DFT results

BaSrZnAsSb in Pm | HLE17 | calculated electronic band gap 1.06 eV
rhombohedral Al<sub>3</sub>B<sub>2</sub>As<sub>4</sub>Sb in R3m | r²SCAN | D(E) averaged from about 0.2 eV below to about 0.2 eV above E<sub>F</sub> 0.050 states/eV per atom
monoclinic GaAg<sub>3</sub>P<sub>2</sub>O<sub>8</sub> in C2/m | r2SCAN+D4 (remark: doubtful: it includes the strain energy of another functional's geometry) | enthalpy of formation -1.76 eV atom⁻¹
tetragonal InLuYO<sub>2</sub> in I4mm | GGA-PBEsol (remark: without LO-TO splitting) | highest-frequency Γ mode without LO–TO splitting 563 cm⁻¹
monoclinic Ta<sub>2</sub>SiGe in P2/m | r²SCAN | calculated density 11.90 g/cc | mean NN distance 2.594 Å | cell parameter a 2.975 Å | length of lattice vector b 3.785 Å | c-axis lattice parameter 5.888 Å | β (conventional cell) 103.1 deg
Hf2TiSeS5 in P1 | optB88-vdW | directionally averaged hole effective mass (harmonic mean) 0.634 m0
cubic PbHgMg<sub>2</sub> in Fm-3m | BLYP | longitudinal sound speed in the polycrystalline material 2.227 km/s | polycrystalline transverse sound velocity 0.733 km/s | Debye temperature Θ<sub>D</sub> from the average sound velocity 85.10 K
zinc-blende ZnO, -2.4% uniaxial deformation along [110] | LDA | lowest optical phonon frequency at Γ (imaginary shown as negative) 397.4 cm⁻¹
rhombohedral Ga<sub>7</sub>P<sub>2</sub>As<sub>2</sub>Sb<sub>3</sub> in R3m | PET-OMat-S (machine-learned potential) | lowest optical phonon frequency at Γ (imaginary shown as negative) 29.23 cm⁻¹
MoPt2-type Ni<sub>2</sub>V | GGA-PBEsol | volume per atom 11.0 Å3/atom; vs lab value: volume = 11.57 Å³/atom (diffraction)
orthorhombic SnGe<sub>4</sub> in Imma, +2.4% biaxial strain parallel to (100) | GGA-PBEsol | volume per atom 25.9 Å3/atom
tetragonal PdAlSrGe<sub>2</sub> in I-4m2 | GGA-PBEsol | ρλ product along [001] 27.03 10⁻¹⁶ Ω m²
rhombohedral Hf<sub>2</sub>SrBaO<sub>6</sub> in R3 | HSE | enthalpy of formation -3.36 eV atom⁻¹
rhombohedral Au<sub>3</sub>Na<sub>2</sub>KSbP in R3m | PET-OMAD-S (machine-learned potential) | enthalpy of formation -0.40 eV atom⁻¹
trigonal ReHfS<sub>2</sub>Te<sub>2</sub> in P3m1 | rVV10 (remark: without LO-TO splitting) | highest-frequency Γ mode without LO–TO splitting 337 cm⁻¹
geikielite (TiMgO<sub>3</sub>), +1% biaxial strain parallel to (11-20) | rigid-ion Morse (force field) | volume per atom 10.7 Å3/atom; vs lab value: unstrained TiMgO3 (R-3): volume = 10.26 Å³/atom (diffraction)
tetragonal AlZn<sub>2</sub>CaSi in I-4m2 | SevenNet-0 (machine-learned potential) | volume per atom 18.9 Å3/atom
orthorhombic PtAuWV in Pmmm | HSE | calculated electronic band gap 0.00 eV
trigonal Hg<sub>8</sub>SeTe<sub>7</sub> in P3m1 | HSE | enthalpy of formation -0.27 eV atom⁻¹
monoclinic Ti<sub>2</sub>In<sub>2</sub>O<sub>7</sub> in C2/m, -3% biaxial strain parallel to (001) | CAM-B3LYP+SOC | calculated electronic band gap 8.00 eV
TiSi3C4 in P3m1, +2.4% uniaxial strain along [1-100] | PET-OMat-S (machine-learned potential) | strain energy E<sub>s</sub> 7.187 meV per atom | uniaxial stress (tension positive) 8.493 GPa
trigonal ZrLuY in P3m1 | SevenNet-l3i5 (machine-learned potential) | arithmetic mean of the Voigt and Reuss shear moduli 19.10 GPa | Young's modulus E in the Hill approximation 52.37 GPa | elastic stiffness constant C<sub>11</sub> 90.77 GPa | elastic stiffness constant C<sub>12</sub> 52.44 GPa | elastic stiffness constant C<sub>13</sub> 51.62 GPa | elastic stiffness constant C<sub>33</sub> 118.7 GPa
rhombohedral InCaSrNaBr<sub>6</sub> in R3, at the lattice parameters of NaCaCdInBr<sub>6</sub> | r²SCAN | lowest optical phonon frequency at Γ (imaginary shown as negative) 39.60 cm⁻¹ | ⟨ε<sub>∞</sub>⟩ 3.371 | isotropically averaged refractive index n(λ → ∞) 1.836 | birefringence (n<sub>e</sub> − n<sub>o</sub>) -0.034
orthorhombic Pt<sub>3</sub>Mo in Pmmn, -1.6% biaxial strain parallel to (100) | r²SCAN (remark: without LO-TO splitting) | highest-frequency Γ mode without LO–TO splitting 205 cm⁻¹
B3N2P in C222, at 1.5 GPa | GGA-PBEsol | lowest optical phonon frequency at Γ (imaginary shown as negative) 360.3 cm⁻¹ | mean phonon thermal conductivity κ<sub>ph</sub> at a temperature of 300 K 108.5 W/m·K | mean κ<sub>lat</sub> of the monoisotopic crystal at T = 300 K 115.7 W/m·K
K3NaN4Br2 in Cm | BEEF-vdW (remark: doubtful: it includes the strain energy of another functional's geometry) | enthalpy of formation -0.80 eV atom⁻¹
rhombohedral Au<sub>4</sub>CaSb<sub>2</sub> in R-3m | GGA-PBEsol | D(E) averaged from about 0.2 eV below to about 0.2 eV above E<sub>F</sub> 0.210 states/eV per atom | elastic stiffness constant C<sub>11</sub> 109.9 GPa | elastic stiffness constant C<sub>12</sub> 99.80 GPa | elastic stiffness constant C<sub>13</sub> 34.20 GPa | elastic stiffness constant C<sub>33</sub> 68.92 GPa | elastic stiffness constant C<sub>44</sub> -0.98 GPa
rhombohedral LuLaS<sub>2</sub> in R3m | r²SCAN | ρλ product along [001] 63.15 10⁻¹⁶ Ω m²
orthorhombic Mg<sub>2</sub>Cd<sub>2</sub>STe<sub>3</sub> in Amm2 | PET-MAD-S 1.6 (machine-learned potential) | bulk elastic modulus 41 GPa
hexagonal Ga<sub>2</sub>Mg in P-62m | rev-vdW-DF2 | D(E) averaged from about 0.2 eV below to about 0.2 eV above E<sub>F</sub> 0.386 states/eV per atom
Mg3IrAu2 in P4/mmm | HSE | calculated electronic band gap 0.00 eV
monoclinic Fe<sub>3</sub>NiCo<sub>2</sub> in C2/m | GGA-PBEsol (remark: doubtful: the cell and its end members may not have kept one structure) | energy relative to the composition-weighted average of NiFe and CoFe in their P4/mmm forms 53.65 meV per atom